Simulation summary

Sc5AlN6 (space group P-3m1)
functional: DSH
computed largest spacing between adjacent energy levels near the Fermi level: 1.325 eV
computed energy of the lowest unoccupied state relative to the highest occupied state: 1.325 eV

BeCu2Br4 (space group I-42m), Se substituting for Br, 1 in 20
functional: HSE06
computed largest spacing between adjacent energy levels near the Fermi level: 2.454 eV
computed energy of the lowest unoccupied state relative to the highest occupied state: 1.053 eV
net μ_spin per cell: 1 Bohr magnetons
maximum site-projected spin moment: 0.285 Bohr magnetons

barytocalcite BaC2CaO6, B at the C position (site 2 of 2), 1 of 8 replaced
functional: DD-r²SCANH
remark: doubtful
computed largest spacing between adjacent energy levels near the Fermi level: 4.688 eV

orthorhombic silver gallium sulfide, Cl at the S position (site 2 of 2), 1 of 16 replaced
functional: r2SCAN
computed largest spacing between adjacent energy levels near the Fermi level: 1.023 eV
computed energy of the lowest unoccupied state relative to the highest occupied state: 0.132 eV
measured: AgGaS2 (Pna21): band gap 2.7 eV (nanostructure, 295 K, optical absorption)

hafnium trisulfide (space group P2_1/m), Mo at the Hf position, 1 of 8 replaced
functional: HISS
computed largest spacing between adjacent energy levels near the Fermi level: 1.879 eV
computed energy of the lowest unoccupied state relative to the highest occupied state: 1.879 eV
measured: undoped HfS3 (ZrSe3 type, P21/m): optical gap 2.8 eV (optical absorption)

α-lithium magnesium nitride (space group F-43m)
functional: rVV10
computed largest spacing between adjacent energy levels near the Fermi level: 2.539 eV
computed energy of the lowest unoccupied state relative to the highest occupied state: 2.539 eV
measured: LiMgN (alloy, Fm-3m): band gap 3.2 eV (photoacoustic spectroscopy)

GaIn3S3Te (space group Pm)
functional: PBEsol
computed largest spacing between adjacent energy levels near the Fermi level: 0.655 eV
computed energy of the lowest unoccupied state relative to the highest occupied state: 0.655 eV

anorpiment (As2S3) (space group P-1)
functional: r²SCAN+D3(BJ)-ATM+SOC
computed largest spacing between adjacent energy levels near the Fermi level: 2.066 eV
computed energy of the lowest unoccupied state relative to the highest occupied state: 2.066 eV
measured: As2S3 (monoclinic, P21/c): band gap 2.6 eV

CdI2-type hafnium diselenide, Te at the Hf position, dopant: Te, 11.1%
functional: CAM-B3LYP
computed largest spacing between adjacent energy levels near the Fermi level: 4.010 eV
computed energy of the lowest unoccupied state relative to the highest occupied state: 4.010 eV
measured: undoped HfSe2 (CdI2 type, P-3m1): band gap 1.13 eV (indirect, optical absorption)

MgAl2O4 (space group Cmcm), S substituting for O (next to 4 Al), 6.25% S
functional: GW (G₀W₀@r²SCAN)
computed largest spacing between adjacent energy levels near the Fermi level: 6.499 eV
computed energy of the lowest unoccupied state relative to the highest occupied state: 6.499 eV

ordered Cd0.25Zn0.75O (space group Pmn2_1), Se at the O position (site 1 of 3), 1 of 16 replaced
functional: DD-r²SCANH
computed largest spacing between adjacent energy levels near the Fermi level: 2.415 eV
computed energy of the lowest unoccupied state relative to the highest occupied state: 2.415 eV
measured: Cd0.25Zn0.75O (alloy, P63mc): band gap 2.46 eV (film, near-band-edge luminescence)

Ge12SbSi19 (space group Cm)
functional: HSE06
computed largest spacing between adjacent energy levels near the Fermi level: 0.628 eV
computed energy of the lowest unoccupied state relative to the highest occupied state: 0.000 eV

ordered CdSe0.125Te0.875 (space group R3m)
functional: PBEsol+D3(BJ)
computed largest spacing between adjacent energy levels near the Fermi level: 0.394 eV
computed energy of the lowest unoccupied state relative to the highest occupied state: 0.394 eV

ordered Ga0.75Al0.25P (space group P-1), neutral vacancy on the Ga sublattice (site 3 of 3), simulation box of 32 atoms
functional: HSE12
remark: doubtful: a missing or small moment may come from starting with too little spin, or none
computed largest spacing between adjacent energy levels near the Fermi level: 0.284 eV
computed energy of the lowest unoccupied state relative to the highest occupied state: 0.000 eV
net μ_spin per cell: 0.000 Bohr magnetons
maximum site-projected spin moment: 0.000 Bohr magnetons

CdO3Pb (space group R-3), P at the O position, 1 of 18 replaced
functional: HSE12
computed largest spacing between adjacent energy levels near the Fermi level: 0.590 eV
computed energy of the lowest unoccupied state relative to the highest occupied state: 0.590 eV
net μ_spin per cell: 1 Bohr magnetons
maximum site-projected spin moment: 0.558 Bohr magnetons

MgS7TeZn7 (space group P1), Bi at the Zn position (site 3 of 7), 1 of 14 replaced
functional: PBEsol
computed largest spacing between adjacent energy levels near the Fermi level: 1.090 eV
computed energy of the lowest unoccupied state relative to the highest occupied state: 0.000 eV

HfZrO4 (space group I41md), neutral Cu interstitial, 24-atom cell
functional: HSE06
computed largest spacing between adjacent energy levels near the Fermi level: 3.404 eV
computed energy of the lowest unoccupied state relative to the highest occupied state: 0.915 eV
net μ_spin per cell: 1 Bohr magnetons
maximum site-projected spin moment: 0.135 Bohr magnetons

LiRbTe (space group P4/nmm), neutral O interstitial, simulation box of 48 atoms
functional: r2SCAN
computed largest spacing between adjacent energy levels near the Fermi level: 2.312 eV
computed energy of the lowest unoccupied state relative to the highest occupied state: 2.312 eV

B3Ba4N6Na (space group Im-3m), C at the N position, 1 of 12 replaced
functional: DSH
remark: doubtful: the run may have ended in a false, metastable or unconverged electronic or spin state
computed largest spacing between adjacent energy levels near the Fermi level: 2.103 eV
computed energy of the lowest unoccupied state relative to the highest occupied state: 0.000 eV
maximum site-projected spin moment: 0.298 Bohr magnetons

Al7As6Sb (space group Cm), Zn at the Al position (site 5 of 7), 1 of 21 replaced
functional: HSE06
computed largest spacing between adjacent energy levels near the Fermi level: 1.506 eV
computed energy of the lowest unoccupied state relative to the highest occupied state: 0.000 eV

AlO6Pb2Ta (space group Fm-3m), neutral O self-interstitial, simulation box of 30 atoms
functional: CAM-B3LYP
computed largest spacing between adjacent energy levels near the Fermi level: 6.788 eV
computed energy of the lowest unoccupied state relative to the highest occupied state: 6.788 eV

tetragonal WO3 (space group P4/ncc), Mg substituting for W, 1 in 8
functional: HSE06
remark: doubtful: the cells may differ in a second way, such as a distortion that only some of them made, so their differences needn't come from the stated change
computed largest spacing between adjacent energy levels near the Fermi level: 1.112 eV
measured: undoped WO3 (phase not stated): band gap 2.6 eV (direct)

ordered CdS0.5Se0.5 (space group P-4m2)
functional: r2SCAN
computed largest spacing between adjacent energy levels near the Fermi level: 1.224 eV
computed energy of the lowest unoccupied state relative to the highest occupied state: 1.224 eV

INaO4 (space group C2/c)
functional: WC
computed largest spacing between adjacent energy levels near the Fermi level: 2.257 eV
computed energy of the lowest unoccupied state relative to the highest occupied state: 2.257 eV

ilmenite-type zinc metatitanate, Na at the Ti position, 1 of 8 replaced
functional: WC
computed largest spacing between adjacent energy levels near the Fermi level: 2.501 eV
computed energy of the lowest unoccupied state relative to the highest occupied state: 0.000 eV
measured: undoped ZnTiO3 (R-3): band gap 3.1 eV

chalcopyrite zinc tin arsenide (space group I-42d), Ta at the Zn position, 1 of 8 replaced
functional: HSE06
computed largest spacing between adjacent energy levels near the Fermi level: 0.216 eV
computed energy of the lowest unoccupied state relative to the highest occupied state: 0.000 eV
measured: undoped ZnSnAs2 (I-42d): band gap 0.73 eV

CaAl2O4 (space group P21/m), V substituting for Ca, 1 in 4
functional: GW (G₀W₀@r²SCAN)
computed largest spacing between adjacent energy levels near the Fermi level: 4.752 eV
computed energy of the lowest unoccupied state relative to the highest occupied state: 4.752 eV

CaPdO3 (space group Cmcm)
functional: GW (G₀W₀@r²SCAN)
computed largest spacing between adjacent energy levels near the Fermi level: 2.088 eV
computed energy of the lowest unoccupied state relative to the highest occupied state: 2.088 eV

chalcopyrite-type zinc tin antimonide
functional: HSE06
computed largest spacing between adjacent energy levels near the Fermi level: 0.486 eV
computed energy of the lowest unoccupied state relative to the highest occupied state: 0.486 eV
measured: band gap 0.4 eV (chalcopyrite, 298 K)

CdCl6Cs2Sr (space group Fm-3m), neutral Cd antisite on the Sr site, simulation box of 40 atoms
functional: r2SCAN
computed largest spacing between adjacent energy levels near the Fermi level: 3.922 eV
computed energy of the lowest unoccupied state relative to the highest occupied state: 3.922 eV

Cs2ZrSe3 (space group Cmcm), Hf substituting for Zr, 1 in 4
functional: LDA
computed largest spacing between adjacent energy levels near the Fermi level: 1.344 eV
computed energy of the lowest unoccupied state relative to the highest occupied state: 1.344 eV

strontium carbonate (space group Ama2), B at the C position, 1 of 6 replaced
functional: PBEsol
computed largest spacing between adjacent energy levels near the Fermi level: 4.442 eV
computed energy of the lowest unoccupied state relative to the highest occupied state: 0.074 eV